Simulation summary

Task: estimate the r2SCAN+U result for Li$_{2}$CoO$_{3}$ [C2/m].
Answer: atomic volume 8.2 Å³/atom

Q: What does r²SCAN give for Na$_{2}$CoO$_{3}$ [Cmc2$_{1}$]?
A: The FM stabilisation energy with both spin configurations on a common structure is -359.3 meV per magnetic atom, the change in E$_{AFM}$ − E$_{FM}$ per 1% volume expansion is 2.61 meV per magnetic atom, the volume change on going from antiparallel to parallel spin order is 0.92 % and the ratio of magnetic moment magnitudes, parallel to antiparallel spin order is 1.06.

Q: What does r2SCAN+rVV10 give for K2Pt3Si2S8 [C2/m]?
A: The ΔE$_{f}$ is -0.80 eV/atom.

Q: What does HSE06 give for Li2BeS2 [Ibam]?
A: The calculated smallest direct gap is 5.03 eV.

Task: estimate the r2SCAN+rVV10 result for KLiSi$_{2}$O$_{5}$ [P2$_{1}$].
Answer: atomic volume 12.8 Å³/atom
In the lab, it shows a volume of 12.99 Å³/atom (150 K, diffraction).

Q: What does r2SCAN+rVV10 give for spinel cobalt orthotitanate [Fd$\bar{3}$m]?
A: The mass density is 5.18 g/cc, the energy relative to competing phases is 68 meV/atom and the E$_{coh}$ is 5.84 eV/atom.
Experiment gives it a density of 5.1 g/cm³ (cubic, 298 K).

Q: What does PBE give for Ti$_{5}$Ga$_{3}$ [P6$_{3}$/mcm]?
A: The atomic volume is 16.6 Å³/atom.
Experiment gives it a volume of 16.55 Å³/atom (diffraction).

Task: estimate the r²SCAN result for VFeH [P4/nmm].
Answer: largest local moment 2.68 μB, magnetic polarization J 0.00 T and spin polarization ratio at the Fermi energy (absolute value) 0.0 %

Q: What does PBE give for Ti$_{5}$As$_{3}$ [P6$_{3}$/mcm]?
A: The magnetic moment per atom is 0.00 Bohr magnetons per atom.

Q: What does r²SCAN give for Nb$_{2}$OsIrSn$_{2}$ [R3m]?
A: The atomic volume is 20.0 Å³/atom.

Task: estimate the PBE result for Li$_{2}$MnS$_{3}$ [C2/m].
Answer: mass density 2.87 g/cc, energy relative to competing phases 16 meV/atom and E$_{coh}$ 3.67 eV/atom

Q: What does G0W0 with spin-orbit coupling give for Na2PdSe2 [Cmc21]?
A: The calculated E$_{g}$ is 1.74 eV.

Task: estimate the PBEsol result for Cr$_{4}$FeGaSi$_{2}$ [I4/mcm].
Answer: atomic volume 11.7 Å³/atom

Q: What does HSE06 give for RbInSn$_{2}$Se$_{6}$ [Cmcm]?
A: The calculated smallest direct gap is 1.85 eV.

Q: What does r2SCAN+U give for CrThO$_{3}$ [Pnma]?
A: The magnetic moment per atom is 0.00 Bohr magnetons per atom.

Q: What does r²SCAN give for sodium lutetium fluoride [P1]?
A: The magnetic moment per atom is 0.00 Bohr magnetons per atom.

Task: estimate the r2SCAN+rVV10 result for Hf$_{2}$ON$_{2}$ [Pbcn].
Answer: magnetic moment per atom 0.00 Bohr magnetons per atom

Task: estimate the PBE result for delafossite cuprous aluminate [R$\bar{3}$m].
Answer: ΔE$_{f}$ -2.04 eV/atom

Q: What does r2SCAN with spin-orbit coupling in second variation give for Tl$_{2}$CuFeF$_{6}$ [I4/mmm]?
A: The MCA constant K at the r²SCAN level is 1.21 MJ/m³, the MCA energy per magnetic site at the r²SCAN level is 1.123 meV and the orbital contribution μ$_{L}$ to the moment of the most magnetic atom in r²SCAN is 0.045 μB.

Task: estimate the PBE+U result for double perovskite Sr$_{2}$CrOsO$_{6}$ [R$\bar{3}$].
Answer: magnetic moment per atom 0.00 Bohr magnetons per atom
Experimentally, Sr2CrOsO6 (R-3) has a saturation moment per atom of 0.022 μB (polycrystal, 4.5 K, vibrating-sample magnetometry up to 35 T).

Q: What does HSE06 give for K2Li2GeS4 [C222]?
A: The ΔE$_{f}$ is -1.15 eV/atom.

Task: estimate the G0W0 with spin-orbit coupling result for La$_{4}$O$_{4}$Se$_{3}$ [Amm2].
Answer: calculated E$_{g}$ 2.54 eV
Experimentally, it has a band gap of 1.89 eV (diffuse reflectance).

Q: What does RPBE against the same mixture give for Na$_{3}$La$_{3}$Mo$_{20}$S$_{46}$ [P1] (compare: mixture)?
A: The E$_{RPBE}$(compound) − E$_{RPBE}$(competing-phase mixture) is 29 meV/atom.

Q: What does an optimally tuned hybrid (PBE-based) give for BiSeBr [Pnma]?
A: The optimally tuned short-range exact-exchange fraction is 35.7 % and the quadratic spread of the Wannier function used to tune the functional is 2.06 Å².

Q: What does HSE06 give for lanthanum oxytelluride [I4/mmm]?
A: The ΔE$_{f}$ is -3.18 eV/atom.

Task: estimate the PBE result for LiMnO [I4/mmm].
Answer: magnetic moment per atom 0.00 Bohr magnetons per atom

Q: What does DD-r2SCANH with spin-orbit coupling give for LuBiO$_{2}$I$_{2}$ [P4mm]?
A: The difference between the lowest direct and fundamental band gaps (E$_{dir}$ − E$_{g}$) in DD-r2SCANH is 0.22 eV.

Task: estimate the diffusion Monte Carlo on cohesion (with LDA's fixed nodes, against r2SCAN+rVV10) result for anti-Ruddlesden-Popper Ca$_{4}$P$_{2}$O.
Answer: DMC correction to E$_{coh}$ -0.35 eV/atom

Q: What does PBE give for BaZr(BO3)2 [R-3]?
A: The mass density is 4.26 g/cc, the energy relative to competing phases is -23 meV/atom and the E$_{coh}$ is 6.87 eV/atom.

Q: What does HSE06 give for LiCuAl2Se4 [I-4]?
A: The magnetic moment per atom is 0.00 Bohr magnetons per atom.

Q: What does r²SCAN give for KCaLaH$_{6}$ [P$\bar{6}$]?
A: The magnetic moment per atom is 0.00 Bohr magnetons per atom.

Task: estimate the HSE06 result for magnesium tin nitride [R$\bar{3}$m].
Answer: calculated E$_{g}$ 3.09 eV
Experimentally, MgSnN2 (alloy, Fm-3m) has a band gap of 2.3 eV.